First-principles data

| Formula | Symmetry | System | Method | Remark | Result | observed |
|---|---|---|---|---|---|---|
| Sn2TiS2Se4 | #164 | - | rVV10 | - | V/N 25 A^3/atom | - |
| Mg4ZnHgO6 | #12 | - | MACE-MPA-0 (machine-learned potential) | - | V/N 11 A^3/atom | - |
| Mg4NbPN6 | #8 | - | HSE06 hybrid DFT | doubtful: it includes the strain energy of another functional's geometry | enthalpy of formation -1.0 eV/atom | - |
| GaInNAs | Pmn21 | -3% biaxial strain in the (001) plane | MS1 | - | V/N 18 A^3/atom | - |
| TiSe2Cl2 | #2 | - | HLE17 | - | harmonic mean of the directional hole effective masses 2.354 m0 | - |
| HfGeO4 | I41/amd | - | DFT-LDA | - | mean high-frequency relative permittivity 4.267; directionally averaged long-wavelength refractive index 2.066; birefringence n_∥ − n_⊥ relative to the optic axis 0.107 | - |
| ordered In0.25Ga0.75As | #25 | - | PBEsol+D3(BJ) | doubtful: it includes the strain energy of another functional's geometry | enthalpy of formation -0.2 eV/atom | - |
| Cd2Pd3Si | #166 | - | HSE06 hybrid DFT | - | V/N 16 A^3/atom | - |
| CdHf3N4 | #221 | - | OFR2 | - | V/N 12 A^3/atom | - |
| YInSe3 | #160 | - | rev-vdW-DF2 | - | V/N 29 A^3/atom | - |
| GeO2 | #46 | +2% [100] uniaxial strain | GGA-PBEsol | - | total (electronic + ionic) dielectric constant 5 | unstrained GeO2 (P42/mnm): static permittivity = 14.5 (single crystal, in the basal plane, infrared reflectance) |
| KYTe2 | #166 | - | WC | - | calculated E_g 1.3 eV | - |
| ordered Mg0.25Hg0.5Zn0.25Te | #115 | - | HSE06 hybrid DFT | without LO-TO splitting | highest phonon wavenumber at q = 0 (without LO–TO splitting) 271 cm⁻¹ | - |
| Ir4Ni | #87 | - | PET-OMat-S (machine-learned potential) | - | V/N 14 A^3/atom | - |
| ordered Cs0.5Rb1.5S | #115 | - | WC | without LO-TO splitting | highest phonon wavenumber at q = 0 (without LO–TO splitting) 177 cm⁻¹ | - |
| CoPt4Ni | #123 | +2.25% [100] uniaxial strain | GGA-PBEsol | - | lowest optical-branch frequency at the BZ center (negative for an imaginary mode) 68.44 cm⁻¹ | - |
| PbCaF4 | #141 | - | DFT-LDA | - | average electron effective mass 0.96 m0 | - |
| LaNiCuSi | #187 | - | SCAN | doubtful: it includes the strain energy of another functional's geometry | enthalpy of formation -0.5 eV/atom | - |
| SnTe | #166 | - | r2SCAN+rVV10 | - | calculated E_g 0.0 eV | SnTe (rock-salt, Fm-3m): band gap = 0.3 eV (0 K, direct) |
| Y2LuAlS6 | #146 | - | HSE06 hybrid DFT | - | V/N 23 A^3/atom | - |
| RbTaF6 | #225 | +3% uniaxial deformation along [111], cell otherwise fixed | r2SCANh | - | calculated direct gap E_g,dir 8.275 eV | - |
| RuAl3 | #164 | - | WC | doubtful | average band velocity magnitude at E_F 5.545 10⁵ m/s | - |
| Sr2CuO3 | #71 | +2% uniaxial deformation along [001], cell otherwise fixed | PBEsol+DMFT | - | largest instantaneous d-shell moment m_inst 0.764 Bohr magnetons | - |
| LiSc2TaO6 | #146 | (0001) in-plane biaxial strain of +0.75% | WC | - | V/N 11 A^3/atom | - |
| Ta4W5 | #164 | - | MACE-MPA-0 (machine-learned potential) | - | elastic stiffness coefficient c44 126.4 GPa; Poisson's ratio (Voigt–Reuss–Hill average) 0.341; longitudinal sound velocity v_l (polycrystalline) 5.068 km s⁻¹; S-wave velocity of the polycrystalline material 2.489 km s⁻¹; Debye temperature Θ_D from the average sound velocity 324.1 K | - |
| Ni3Cu | #123 | - | r2SCAN+SOC | - | net spin moment 0.5 μB/atom | - |
| HfRhPdZn | #119 | - | r2SCAN meta-GGA | - | theoretical density 12.17 g cm⁻³; average nearest-neighbor distance 2.743 Å; cell parameter a 4.152 Å; cell parameter along the c axis 7.173 Å; average of the 12 shortest interatomic distances from the Pd site 2.808 Å | - |
| ordered Mg0.4Hg0.6Te | #119 | - | GGA-PBEsol | - | V/N 34 A^3/atom | - |
| HfZrSnS6 | #8 | (001) in-plane biaxial strain of -1% | r2SCAN+D3(BJ) | - | calculated E_g 1.1 eV | - |
| ScPtPd2 | P4/mmm | at 10 GPa | MS-B86bl | - | average DOS within approximately ±0.2 eV of the Fermi level 0.736 states/eV per atom; average band velocity magnitude at E_F 3.685 10⁵ m/s | - |
| YNi3Cu2 | #191 | (0001) in-plane biaxial strain of +1.5%, no out-of-plane cell relaxation | r2SCAN meta-GGA | - | lowest optical-branch frequency at the BZ center (negative for an imaginary mode) 59.50 cm⁻¹ | - |
| CsAuS2 | #127 | - | GGA-PBEsol | without LO-TO splitting | highest phonon wavenumber at q = 0 (without LO–TO splitting) 331 cm⁻¹ | - |